First-principles data

formula & space group & system & functional & remark & result & lab value \\
\hline
orthorhombic TaMoC2 & Imm2 & - & DFT-r2SCAN & - & E_form -0.25 eV atom⁻¹ & - \\
monoclinic ordered Mg0.5Zn0.5O & Cm & - & PBE0@PBE & - & calculated minimum direct energy gap 4.572 eV & Mg0.5Zn0.5O (alloy, P63mc): band gap 4.5 eV (film) \\
trigonal Sn3SeTe2 & P-3m1 & at 2 GPa & DFT-PBE & without LO-TO splitting & highest Γ-point phonon frequency 145 cm⁻¹ & - \\
tetragonal CsAgO & I4/mmm & constrained to the RbAgO lattice & PBE+D4 & - & calculated energy band gap 1.36 eV & - \\